Zn2MgO3 [#186], keeping the CdZn2O3 lattice
functional: PBEsol
calculated smallest direct gap: 1.053 eV
lab value: Zn2MgO3 (alloy, P63mc): band gap 3.99 eV (film, optical transmission)

InB2AlN4 [P-4m2]
functional: PBE
density: 4.971 g/cm³
mean distance to the nearest neighbour: 1.745 Å
lattice constant a: 2.880 Å
lattice constant c: 8.840 Å
mean distance from the B site to its 4 nearest neighbours: 1.666 Å

Au [Fm-3m]
functional: RPBE
elastic constant C44: 49.95 GPa
Poisson's ratio (Hill average): 0.407
longitudinal speed of sound in a polycrystal: 3.271 km/s
transverse speed of sound in a polycrystal: 1.296 km/s
elastic Debye temperature: 165.9 K
lab value: C44 42.4 GPa (cubic, 298 K), Poisson's ratio 0.42 (fcc), longitudinal speed of sound 3.24 km/s (approximate), transverse speed of sound 1.2 km/s (polycrystal, 295 K), Debye temperature 170 K (approximate)

Pt3Zn3Ge2 [Pm]
functional: PBEsol
lattice constant a: 5.443 Å
lattice constant b: 3.973 Å
lattice constant c: 5.768 Å
density: 12.34 g/cm³
mean distance to the nearest neighbour: 2.535 Å
β of the conventional cell: 90.79 °